1. α-PbO2-type O2Sn [Pbcn]: r2SCAN+rVV10 atomic volume 11.8 Å^3/atom; vs experiment: O2Sn (P42/mnm): volume 11.92 Å³/atom (diffraction)
2. GaGe2 [Pmma]: r2SCAN atomic volume 21.5 Å^3/atom